DFT results

At the PBEsol level, a neutral hafnium vacancy defect (VHf) in rutile hafnium dioxide (24-atom host supercell) shows an average nearest-neighbor outward relaxation at the defect site of 0.166 Å and a maximum host-atom displacement Δr_max of 0.183 Å.

According to PBE, KNaH2S2 [Pm, No. 6] has a mean atomic volume of 22 Å³/atom.

At the PBE level, a substitutional phosphorus impurity at the sulfur site (PS) (site 1 of 3) in a sheet of Ge2S3Se (5.56% P doping) (remark: doubtful) shows a work function of 5.9 eV.

At the SCAN level, a neutral niobium vacancy defect (VNb) in Nb2CP MAX phase (32-atom host supercell) shows a near-Fermi-level density of states (DOS, window half-width ≈ 0.4 eV) of 0.263 states/eV per atom.

At the r2SCAN+rVV10 level, a neutral sodium vacancy defect (VNa) in Na2ClBr [R-3m, No. 166] (28-atom host supercell) shows a net spin magnetic moment per cell of 1 Bohr magnetons and a largest single-site spin moment (m_max) of 0.175 Bohr magnetons.

According to PBEsol, FeB-type TiSi [Pnma] has a mean atomic volume of 15 Å³/atom.

According to HSE06@PBE, a two-dimensional crystal of BiSbSe2Te [P2/m, No. 10] (1L) has an electron affinity χ of 4.5 eV.

When SnSe (orthorhombic (GeS-type, Pnma)) is measured, the ionisation energy is 4.92 eV ((100) face, XPS secondary cut-off). According to LDA, a sheet of alpha-SnSe [Pnma] (1 layer) has a VBM depth below vacuum of 4.6 eV.

According to PBEsol+D3(BJ), Cd substituting for Ga (next to 1 In and 3 Se) in In2Ga2Se3Te [P3m1] (1 in 8) (remark: doubtful: the moment doesn't fit the electron count, so bands are partly filled on this k-mesh) has a net spin magnetic moment per cell of 0.521 Bohr magnetons and a largest single-site spin moment (m_max) of 0.017 Bohr magnetons.

At the optB88-vdW level, the dicalcium cuprate(001) surface [Immm, No. 71] (thickness t = 12.0 Å) shows a surface energy per unit area of 1.1 J/m^2.

At the PBEsol level, the Mo-Pt-Au compound Mo2Pt3Au3 [P4mm, No. 99] shows a near-Fermi-level density of states (DOS, window half-width ≈ 0.4 eV) of 1.551 states/eV per atom.

According to PBE, the (010) surface of magnesium beryllium oxide MgBe3O4 [Cm, No. 8] (thickness t = 7.1 Å) has an electron affinity χ of 1.9 eV.

Measurements on undoped LaCrO3 (Pnma) find a band gap of 3.21 eV (powder). According to HSEsol, Ni substituting for Cr in LaCrO3 [R-3c] (1 in 6) has a calculated widest gap in the density of states around EF of 3.135 eV, a calculated E_LUMO − E_HOMO of 0.156 eV, a net spin magnetic moment per cell of 0.000 Bohr magnetons and a largest single-site spin moment (m_max) of 2.824 Bohr magnetons.

According to PBE+D3(BJ), a two-dimensional crystal of manganese tin hydride MnSnH3 [Cmcm, No. 63] (1L) has an E_f of 0.2 eV atom⁻¹.

According to PBEsol, a substitutional aluminum impurity at the silicon site (AlSi) (next to 3 Ge, 2 Si and 5 W) in W3GeSi5 [Fmm2, No. 42] (sublattice concentration 1/15) has a substitutional energy of 0.2 eV.

At the PBEsol level, a two-dimensional crystal of MoW3Se6Te2 shows a conduction-band effective mass of 0.57 m0.